r²SCAN gives K3Mo4O12 (space group Im-3m) a calculated band gap of 0.00 eV.
r²SCAN+D4 predicts that tellurium disulfide (TeS2) (space group R-3m) has a density of 4.23 g/cm³ and an energy above competing phases of 99 meV/atom.
r²SCAN predicts that sodium cyanamide (Na2CN2) (space group R-3m) has a net moment of 0.00 μB per atom.
r²SCAN gives Sr10(AsO4)6(O2) (space group P-3) (temperature: 300) a lattice thermal conductivity in its best direction at 300 K by the Boltzmann equation in r2SCAN of 1.02 W/(m K), a mean lattice thermal conductivity with one isotope of each element at 300 K by the Boltzmann equation in r2SCAN of 0.90 W/(m K), a share of the heat-carrying phonons' scattering that is by four-phonon collisions at 300 K by the Boltzmann equation in r2SCAN of 34.0 %, a free path beyond which half of the heat is carried at 300 K by the Boltzmann equation in r2SCAN of 7.3 nm, a lattice thermal conductivity along a at 300 K by the Boltzmann equation in r2SCAN of 0.84 W/(m K) and a lattice thermal conductivity along b at 300 K by the Boltzmann equation in r2SCAN of 0.84 W/(m K).
phonons alone in r²SCAN, at 300 K predicts that SrPd2Ge (space group R-3m) has a mean free path of electrons at 300 K in r2SCAN of 7.7 nm.
HSE06 gives LaHBr2 (space group R3m) a calculated band gap of 4.94 eV.
r²SCAN predicts that HoYRu2B4 (space group Pmn2_1) has an energy of formation of -0.67 eV per atom.
HSE06 gives IrPTe (space group P2_13) a calculated least direct gap of 2.27 eV, a density of 10.64 g/cm³ and an energy above competing phases of -22 meV/atom.
an optimally tuned hybrid (PBE-based) gives monoclinic GaAlO3 (space group C2/m) a tuned share of exact exchange at short range of 32.2 % and a spread of the Wannier function that it's tuned on of 0.92 Å².
HSE06 gives Rb4Pt3S5 (space group R-3) a calculated band gap of 2.71 eV.
r²SCAN predicts that Ti23N40 (space group I4/mmm) has a density of 4.14 g/cm³, a cohesive energy of 6.08 eV/atom and a states at Fermi level of 0.409 per eV per atom.
r²SCAN predicts that Ag4Hf3S8 (space group P4_332) has a calculated band gap of 1.58 eV.
r²SCAN gives LaPt4Cu (space group P-6m2) a bulk modulus of 179 GPa.
HSE06 predicts that Sb4Te2Se (space group R-3m) (remark: without spin-orbit coupling) has a calculated band gap of 0.00 eV.
r²SCAN+rVV10 gives Tl3TmF6 (space group P21/c) a density of 7.63 g/cm³ and an energy above competing phases of 55 meV/atom.
r²SCAN+rVV10 predicts that Pb3Rh2Se3 (space group R-3) has a calculated band gap of 0.00 eV.
r²SCAN gives YSc6Se8 (space group Immm) a calculated band gap of 0.00 eV.
r²SCAN gives Sc2NiS (space group Cmcm) a volume of 17.2 Å³ per atom.
r²SCAN gives MgIr3O8 (space group Cmmm) a net moment of 0.00 μB per atom.
r²SCAN+rVV10 gives Mg3GeTe (space group R3m) an energy of formation of -0.55 eV per atom.
r²SCAN predicts that Sc4MgO (space group C2/c) has a density of 3.06 g/cm³, an energy above competing phases of 67 meV/atom, a cohesive energy of 4.47 eV/atom and a states at Fermi level of 0.88 per eV per atom.
r²SCAN gives silicon dioxide (SiO2) (space group I-43m) a volume of 18.8 Å³ per atom. In experiments on SiO2 (P3221), the volume is 13.03 Å³/atom (diffraction).
HSE06 predicts that ZnBe2S3 (space group Imm2) has a calculated band gap of 3.97 eV.
r²SCAN+rVV10 predicts that Zn2SnSiAs4 (space group I-42m) has an energy of formation of -0.24 eV per atom.
GGA-PBEsol gives tantalum disilicide (TaSi2) (space group I4/mmm) a bulk modulus of 194 GPa. Experiment gives TaSi2 (P6422) a bulk modulus of 192.5 GPa (295 K, resonant ultrasound spectroscopy).
r²SCAN+U gives RhVO4 (space group P2/c) a density of 6.10 g/cm³, an energy above competing phases of 34 meV/atom and a states at Fermi level of 0.06 per eV per atom.
G0W0@r²SCAN predicts that AgAl4 (space group R-3m) has a lifetime of electrons at 2 eV by G0W0 of 12.6 fs, an inelastic mean free path of electrons at 2 eV by G0W0 of 15.7 nm, an inelastic mean free path of electrons at 5 eV by G0W0 of 3.7 nm, a lifetime of holes at 2 eV by G0W0 of 11.1 fs and an inelastic mean free path of holes at 2 eV by G0W0 of 11.5 nm.
r²SCAN gives BaFe2Ge2 (space group I4/mmm) a net moment of 0.00 μB per atom.
optB88-vdW gives BiInTe (space group Pnma) a density of 7.03 g/cm³ and an energy above competing phases of -7 meV/atom.
Boltzmann equation in PET-MAD, on a structure that the potential relaxed and DFT didn't predicts that Cs2ZnSnTe4 (space group C2/c) (temperature: 300) has a mean lattice thermal conductivity at 300 K by the Boltzmann equation in a learned potential of 0.27 W/(m K), a lattice thermal conductivity in its best direction at 300 K by the Boltzmann equation in a learned potential of 0.32 W/(m K), a lattice thermal conductivity in its worst direction at 300 K by the Boltzmann equation in a learned potential of 0.18 W/(m K), a ratio of the best direction's lattice thermal conductivity to the worst's at 300 K by the Boltzmann equation in a learned potential of 1.76, a mean lattice thermal conductivity with one isotope of each element at 300 K by the Boltzmann equation in a learned potential of 0.27 W/(m K) and a mean width of the phonons, as a share of their frequency, at 300 K by the Boltzmann equation in a learned potential of 5.38 %.
r²SCAN predicts that the LaAgTi2O6 (01-15) surface (space group R32) has a surface energy of 0.91 J/m².
HSE06 predicts that zinc orthophosphate (Zn3(PO4)2) (space group P-1) has a calculated band gap of 5.24 eV.